| Formula | Space group | System | Method | Remark | K0 [GPa] | experiment |
|---|---|---|---|---|---|---|
| rock salt RbI | - | pressure: 1 GPa | PBE | - | 14 | RbI (rocksalt, Fm-3m) at ambient pressure: bulk modulus 10.6 GPa (293 K) |
| Nb2TiC3 | P-3m1 | - | PET-MAD-S 1.6 (machine-learned potential) | - | 240 | - |
| cubic ScN | - | - | SevenNet-l3i5 (machine-learned potential) | - | 199 | bulk modulus 221 GPa (powder, synchrotron XRD in a diamond anvil cell to 53.9 GPa) |
| ordered Hf0.5Ti0.5C | P4/mmm | - | MACE-MPA-0 (machine-learned potential) | - | 245 | - |
| antiperovskite Sc3SnC | - | - | RPBE | - | 95 | - |
| Sr8Sb4OH2 | I4/mmm | - | MACE-MPA-0 (machine-learned potential) | - | 38 | - |
| Zr5Al2C3 | R-3m | - | PBEsol | - | 143 | - |
| Ga2PAs | P-4m2 | on the lattice of In2PAs | LDA | - | 27 | - |
| RhCo2Ni | Pmm2 | - | PET-OMat-S (machine-learned potential) | - | 154 | - |
| HfTaNbSi6 | P2 | - | MACE-MPA-0 (machine-learned potential) | - | 212 | - |
| Ba2InNbO6 | Amm2 | - | SevenNet-0 (machine-learned potential) | - | 100 | - |
| HfGeO4 | I41md | - | r2SCAN | - | 225 | HfGeO4 (I41/a): bulk modulus 242 GPa (high-pressure angle-dispersive powder X-ray diffraction) |
| K2Ge2Si2O7 | P-3m1 | - | SevenNet-0 (machine-learned potential) | - | 47 | - |
| Ag3Cu3In2 | Pm | - | PET-OMAD-S (machine-learned potential) | - | 105 | - |
| La2FeAlO6 | P4/mmm | - | CHGNet 0.3.0 (machine-learned potential) | - | 173 | - |
| CuCo2O3 | I4/mmm | - | SevenNet-0 (machine-learned potential) | not the ground state; doubtful: it relaxed to a cell whose proportions differ from the given one's by over 8% | 168 | - |